DFT results

## orthorhombic HfNi2N (Cmcm)
r2SCAN results
theoretical density: 11.37 g cm⁻³
ΔE vs. competing phases: 608 meV/atom
cohesive energy E_c: 5.48 eV/atom
DOS at the Fermi level: 0.40 per eV per atom

## orthorhombic VCu (Pbcm)
PBEsol results
magnetization M: 0.00 μB per atom

## monoclinic Zr2TiN4 (P21/m)
r2SCAN results
theoretical density: 6.02 g cm⁻³
ΔE vs. competing phases: 61 meV/atom
cohesive energy E_c: 6.74 eV/atom

## orthorhombic Na2CuP (Cmcm)
r2SCAN+rVV10 results
average volume per atom: 19.1 Å3/atom
experiment: volume = 20.05 Å³/atom (diffraction)

## wurtzite CoO (P63mc)
r2SCAN+U+rVV10 results
average volume per atom: 11.8 Å3/atom
experiment: CoO (Fm-3m): volume = 9.71 Å³/atom (diffraction)

## monoclinic AcCoO3 (C2/c)
HSE06 results
average altermagnetic spin splitting (HSE06): 0.095 eV

## monoclinic SrTa3O4 (C2/m)
r2SCAN results
theoretical density: 9.98 g cm⁻³
ΔE vs. competing phases: 59 meV/atom
cohesive energy E_c: 7.14 eV/atom
DOS at the Fermi level: 0.33 per eV per atom

## rhombohedral Sc2CHF (R-3m)
r2SCAN+rVV10 results
average volume per atom: 11.8 Å3/atom

## orthorhombic CsVWO6 (100) surface (Ima2)
r2SCAN results
surface energy: 0.60 J m⁻²

## trigonal Fe3CoIr2 (P-3m1)
r2SCAN results
E_form: -0.17 eV/atom

## tetragonal InGe2As (100) surface (I-42d)
r2SCAN+rVV10 results
surface energy: 0.73 J m⁻²

## orthorhombic K6OSe2 (Cmce)
r2SCAN results
theoretical density: 2.42 g cm⁻³
ΔE vs. competing phases: 33 meV/atom
cohesive energy E_c: 2.67 eV/atom